crystal, space group, case, method, remark, result, measured
(111)-oriented AgCa2O6Sb surface, P2_1/c, -, r2SCAN+rVV10, may be polar, E_surf 1.30 J m⁻², -
MnGa2O4, Fd-3m, -, hybrid DFT (HSE06), -, theoretical direct band gap 3.22 eV; theoretical E_gap with SO coupling 3.22 eV, -
Ag3CsTe2, C2/m, -, G0W0 with spin-orbit coupling, -, theoretical energy band gap 1.14 eV, -
B6InO18Sr6Y, R-3, -, hybrid DFT (HSE06), -, theoretical energy band gap 5.99 eV, -
AgAsGeSe, R3m, -, DFT (r2SCAN), -, mean atomic volume 24.8 Å³/atom, -
YScV2O8, I-4m2, -, "the study of doping limits (r2SCAN, against HSE06's band edges)", -, n-type Fermi-level pinning position below the conduction band edge -0.16 eV, -
(123)-oriented Cu2Ga9Y3 surface, Immm, -, DFT (r2SCAN), -, E_surf 1.06 J m⁻², -
(331)-oriented Heusler AlPd2Sc surface, Fm-3m, -, DFT (LDA), -, E_surf 1.72 J m⁻², -
As2OSr4, I4/mmm, -, DD-r2SCANH with spin-orbit coupling, -, energy by which the lowest direct gap exceeds the band gap with the DD-r2SCANH functional 0.06 eV, -
NaNbS2, P6_3/mmc, -, r2SCAN+rVV10, -, mean atomic volume 17.7 Å³/atom, volume 17.81 Å³/atom (diffraction)
Cd4SiSe6, Cc, -, r2SCAN+rVV10, -, shear modulus G 18 GPa; Young's modulus E 47 GPa, -
Ga2O4Sn, Ama2, P(i), "r2SCAN, against HSE06's band edges", -, E_C − E_D 1.88 eV; acceptor level above the VBM 2.29 eV; deepest defect level measured from the nearest band edge 1.88 eV, -
TaTe3, Cmcm, -, r2SCAN+D4, -, exfoliation energy E_exf (dispersion term omitted) 9.4 meV/Å^2, -
Cd23Hg8OsTe32, P222, -, r2SCAN+rVV10, -, total magnetic moment per atom 0.00 μB per atom, -
Ga8O48Se16Sr3Zn, P1, -, hybrid DFT (HSE06), -, formation energy from the elements -1.31 eV atom⁻¹, -
As3Cd2PPb2, C2, -, r2SCAN+rVV10, -, mean atomic volume 28.8 Å³/atom, -
Sr2Sc2O5, C2/m, -, DFT (r2SCAN), -, total magnetic moment per atom 0.00 μB per atom, -
As2Cd, Pna2_1, -, r2SCAN+rVV10, -, total magnetic moment per atom 0.00 μB per atom, -
AsNiO4Rb, R-3, -, hybrid DFT (HSE06), -, largest site-resolved magnetic moment 1.73 μ_B; saturation magnetization 0.00 T; energy advantage of parallel spin alignment over the best alternative arrangement -4 meV per magnetic atom, -
MgAl6O10, Cm, interstitial Na, DFT (r2SCAN), -, V(host + one Na atom) − V(host) 13.4 Å³; change in total magnetic moment of the cell on adding one Na atom 0.00 μ_B, -
LuPt2B, P6222, (11-23) surface, DFT (r2SCAN), -, E_surf 2.03 J m⁻², -
orthorhombic As2BaZn2, -, -, r2SCAN+rVV10, -, Wulff shape elongation 1.006; equilibrium morphology flatness 1.02; percentage area of the main crystallographic form in the equilibrium habit 21 %; average surface energy of the equilibrium crystal shape 0.83 J m⁻²; 5 nm particle formation energy -0.698 eV atom⁻¹; equilibrium morphology sphericity 0.95, -
AlBa3Sb3, Cmce, -, DFT (r2SCAN), -, mean atomic volume 39.2 Å³/atom, -
CoRu, Pmma, -, DFT (r2SCAN), -, shear modulus G 132 GPa; Young's modulus E 336 GPa, -
MgN2Ti, R-3m, -, G0W0 from r2SCAN, -, "theoretical E_g,dir − E_g (G0W0, no excitonic effects) 1.18 eV", -
Tl3BiTe, P21/m, neutral Te vacancy, r2SCAN+rVV10, -, change in total supercell magnetisation on introducing a vacancy 0.00 μ_B, -
(100)-oriented NiPbZr surface, F-43m, no spin, r2SCAN+rVV10, -, work function 3.67 eV, -
CdZnGe2Sb4, I-4, -, hybrid DFT (HSE06), -, theoretical direct band gap 0.33 eV; theoretical E_gap with SO coupling 0.11 eV, -
Ca3Ga2P4, C2/c, -, "the study of doping limits (r2SCAN, against HSE06's band edges)", -, n-type Fermi-level pinning position below the conduction band edge 0.282 eV; E_F − E_V at the p-type doping limit -0.37 eV, -
Rb3CuO2, P21/c, (10-2) surface, "HSE06, as a correction to r2SCAN", -, EA (HSE06) -0.82 eV; ionisation energy (IE) of the most stable crystal face calculated with HSE06 2.24 eV, -
NiSi2Zr, Cmcm, -, "r2SCAN, at 300 K with vibrations", -, equilibrium volume at room temperature (r2SCAN + phonons) 14.67 Å³/atom, -
(10-17)-oriented B2NiO6Sn surface, R-3, -, DFT (r2SCAN), -, E_surf 1.24 J m⁻², -